Calculated properties

## RbAuF4 (space group #123)
HSE06 results
calculated E_g: 0.0 eV

## SnWO5 (space group #5), +1% axial strain in the [010] direction
GW (G0W0@HSE06) results
calculated E_g: 4.4 eV

## CsTlRuBr6 (space group F-43m)
TM results
calculated E_g: 0.0 eV

## HgO (space group P3221), +1.5% biaxial strain in the (10-10) plane
HSE06+D3 results
calculated E_g: 2.7 eV
measured: unstrained HgO (Pnma): band gap = 1.9 eV (powder)

## TiNb2Pt4Al (space group #166), cell parameters taken from TiNb2Ru4Al
PBEsol results
calculated E_g: 0.0 eV

## VTiMoS6 (space group #156)
r2SCAN+rVV10 results
calculated E_g: 0.0 eV

## Sr2AuZn (space group #11)
LDA results
calculated E_g: 0.0 eV

## YCu2O4 (space group #88), (001) biaxial strain, ε_∥ = +3%, ε_⊥ = 0
PBEsol results
calculated E_g: 0.0 eV

## As2PTe3 (space group #8)
HSE06+D3(BJ) results
calculated E_g: 0.0 eV

## YCoIn5 (space group P4/mmm), +1.6% uniaxial strain along [001]
PBEsol+DMFT results
calculated E_g: 0.0 eV

## Ru3In2B2 (space group #65)
TM results
calculated E_g: 0.0 eV

## B4 MgS
GW (G0W0@PBE) results
calculated E_g: 5.1 eV